{"compound": "Hf2Pd3AlCl2", "space_group": "I-4m2", "method": "optB88-vdW", "calculated band gap [eV]": 0.00}
{"compound": "ZrPbBr₆", "space_group": "P312", "method": "rev-vdW-DF2", "calculated band gap [eV]": 2.55}
{"compound": "Ge2V2Te5", "space_group": "P-3m1", "system": "P-3m1 order with 0% unlike pairs", "method": "vdW-DF-C09", "calculated band gap [eV]": 0.00}
{"compound": "NbNaS₂", "space_group": "P6₃/mmc", "system": "-3% biaxial strain in the (10-10) plane", "method": "HSE06@PBE", "calculated band gap [eV]": 1.07}
{"compound": "Al₄InN₅", "space_group": "R-3m", "system": "-0.75% biaxial strain in the (0001) plane", "method": "AM05", "calculated band gap [eV]": 2.71, "measured": "Al0.8In0.2N (alloy, P63mc): band gap = 4.44 eV (film, in the basal plane, 300 K, spectroscopic ellipsometry)"}
{"compound": "3C-SiC", "space_group": "F-43m", "method": "GW (G₀W₀@PBE)", "calculated band gap [eV]": 2.23, "measured": "band gap = 2.2 eV (3C, bulk)"}
{"compound": "CsCl-type AuCs", "space_group": "Pm-3m", "system": "+2.4% uniaxial strain along [001]", "method": "PBE+D4", "calculated band gap [eV]": 0.96, "measured": "unstrained AuCs (Pm-3m): optical gap = 2.5 eV (strong excitonic absorption threshold, weaker absorption at lower energies, optical absorption)"}
{"compound": "Pb5SSe2Te2", "space_group": "R3m", "system": "+1.2% biaxial strain in the (0001) plane", "method": "HSE06", "calculated band gap [eV]": 0.80}
{"compound": "Ag₄NaSb₂", "space_group": "R-3m", "system": "-1.5% uniaxial strain along [1-100]", "method": "PBEsol", "calculated band gap [eV]": 0.00}
{"compound": "WHfS₈", "space_group": "P422", "method": "revTPSS", "calculated band gap [eV]": 0.00}
{"compound": "scheelite-type WSrO₄", "method": "PBE", "calculated band gap [eV]": 4.42}
{"compound": "w-BN", "space_group": "P6₃mc", "system": "-2.4% biaxial strain in the (0001) plane", "method": "HSE06", "calculated band gap [eV]": 6.44, "measured": "unstrained BN (hexagonal, P63/mmc): band gap = 6.0 eV (direct)"}
{"compound": "BaSrZr2O6", "space_group": "Amm2", "system": "+3% shear strain between [010] and [001]", "method": "HSE06@PBE", "calculated band gap [eV]": 5.24}
{"compound": "SnZrCa₂O₆", "space_group": "P4/mmm", "method": "GW (G₀W₀@PBE)", "calculated band gap [eV]": 4.06}
{"compound": "ZrHf₄S₁₀", "system": "two-dimensional structure, +1% uniaxial strain in its plane, at right angles to a shortest lattice vector", "method": "PBE", "calculated band gap [eV]": 1.17}
{"compound": "Mg2HgS2Se", "space_group": "P3m1", "system": "on the lattice of Cd2HgS2Se", "method": "vdW-DF", "calculated band gap [eV]": 0.59}
{"compound": "SiO₂", "space_group": "C2/c", "method": "HSE06@PBE", "calculated band gap [eV]": 7.42, "measured": "SiO2 (amorphous, fused silica): band gap = 8.9 eV"}
{"compound": "AlB₅N₄P₂", "space_group": "P3m1", "system": "at 0.5 GPa", "method": "r2SCAN", "remark": "doubtful: the cell's symmetry or starting geometry may have kept it from a lower structure", "calculated band gap [eV]": 0.00}
{"compound": "SnZrSrPbO₆", "space_group": "P4/mmm", "method": "PBEsol", "calculated band gap [eV]": 1.99}
{"compound": "TiSrBaO₄", "space_group": "I4mm", "method": "GW (G₀W₀@PBE)", "calculated band gap [eV]": 3.66}
{"compound": "MoK₃F₆", "space_group": "Fm-3m", "method": "HSE06@PBE", "calculated band gap [eV]": 3.06}
{"compound": "CdVTi", "space_group": "I4mm", "method": "PBE", "calculated band gap [eV]": 0.00}
{"compound": "Ni₃Pd₃CoMn", "space_group": "P-4m2", "system": "-0.5% biaxial strain in the (001) plane", "method": "PBEsol", "calculated band gap [eV]": 0.00}
{"compound": "cubic double perovskite NbYBa₂O₆", "method": "HSE06", "calculated band gap [eV]": 4.46, "measured": "band gap = 3.8 eV (powder, diffuse reflectance)"}